Computed values

DFT-PBE run on Mg3S2Te [P3m1, trigonal] finished: ΘD (elastic) = 274.4 K
DFT-PBE run on Ta2S5 [Pmmn] (remark: doubtful: it relaxed to a cell whose proportions differ from the given one's by over 8%) finished: ΘD (elastic) = 139.0 K
DFT-r2SCAN run on nickel [Fm-3m, cubic] finished: ΘD (elastic) = 515.4 K; vs expt.: Debye temperature 450 K (calorimetric, low-temperature limit)
DFT-PBEsol run on gamma-TiAl [P4/mmm] finished: ΘD (elastic) = 567.5 K
DFT-PBEsol run on MoZrCN [P4/mmm, tetragonal], in the unit cell of HfZrCN finished: ΘD (elastic) = 620.8 K
DFT-PBEsol run on L12 Fe3Au finished: ΘD (elastic) = 353.6 K
DFT-PBEsol run on Ge11Si [Cm, monoclinic] finished: ΘD (elastic) = 365.1 K
DFT-PBE run on In3P2Sb [Imm2] (remark: doubtful) finished: ΘD (elastic) = 246.9 K
DFT-PBEsol run on Zn3Mn [Pm-3m, cubic], in the unit cell of Ni3Mn finished: ΘD (elastic) = 533.7 K
DFT-PBE run on ordered Cd0.5Zn0.5Se [P3m1, trigonal] finished: ΘD (elastic) = 213.2 K
DFT-PBEsol run on alpha-titanium [P63/mmc, hexagonal] finished: ΘD (elastic) = 401.2 K; vs expt.: Debye temperature 420 K (compiled low-temperature limit)
DFT-PBEsol run on PbHgSeTe [R3m, rhombohedral] finished: ΘD (elastic) = 123.3 K
DFT-PBE run on In2CO [P3m1, trigonal] finished: ΘD (elastic) = 301.5 K
rev-vdW-DF2 run on AlB2-type yttrium diboride finished: ΘD (elastic) = 780.6 K
PET-OMAD-S (machine-learned potential) run on Ga3NPAs [Imm2, orthorhombic] finished: ΘD (elastic) = 387.5 K
DFT-PBEsol run on WP [P-6m2] finished: ΘD (elastic) = 476.6 K; vs expt.: WP (Pnma): Debye temperature 472 K (single crystal, calorimetric, low-temperature specific heat)
MACE-MPA-0 (machine-learned potential) run on CdHgSe2 [R3m] finished: ΘD (elastic) = 151.7 K
DFT-PBEsol run on AlB2N2P [P3m1] finished: ΘD (elastic) = 1022 K
MACE-MPA-0 (machine-learned potential) run on Ga2Al3P4As [Imm2, orthorhombic] finished: ΘD (elastic) = 431.5 K
DFT-PBEsol run on cobalt monogermanide [Pm-3m, cubic] finished: ΘD (elastic) = 279.0 K; vs expt.: CoGe (P213): Debye temperature 403 K (calorimetric, T^3 term of the low-temperature heat capacity)
DFT-PBEsol run on NaBiHf2O6 [R3, rhombohedral] finished: ΘD (elastic) = 398.4 K
GFN1-xTB (tight binding) run on GaAl2As3 [P3m1] finished: ΘD (elastic) = 304.0 K
DFT-r2SCAN run on beta-Sn3N4 [P63/m] finished: ΘD (elastic) = 335.7 K
rev-vdW-DF2 run on rock-salt indium nitride finished: ΘD (elastic) = 482.8 K; vs expt.: InN (wurtzite, P63mc): Debye temperature 660 K (calorimetric, calorimetry)
DFT-PBE run on Ag2InSn [Cmmm] finished: ΘD (elastic) = 100.9 K
DFT-PBEsol run on manganese sulfide [Cmc21, orthorhombic] finished: ΘD (elastic) = 240.4 K; vs expt.: MnS (NaCl type, Fm-3m): Debye temperature 420 K (from elastic constants)
rev-vdW-DF2 run on InCl [Cmcm] finished: ΘD (elastic) = 141.1 K
PET-OMAD-S+D3(BJ) (machine-learned potential) run on ordered Ga0.2Al0.8P [Cm, monoclinic] finished: ΘD (elastic) = 481.2 K
DFT-PBE run on AgCo3 [Pm-3m, cubic], in the unit cell of RhCo3 finished: ΘD (elastic) = 444.8 K
vdW-DF-C09 run on magnesium phosphide [P-3m1, trigonal] finished: ΘD (elastic) = 459.6 K
DFT-PBE run on marcasite iron disulfide [Pnnm, orthorhombic] finished: ΘD (elastic) = 696.9 K; vs expt.: FeS2 (phase not stated): Debye temperature 645 K (22 to 57 K, calorimetric, mean value fitted over temperature range)
DFT-r2SCAN run on hcp Hf [P63/mmc] finished: ΘD (elastic) = 258.1 K; vs expt.: Debye temperature 252 K (compiled low-temperature limit)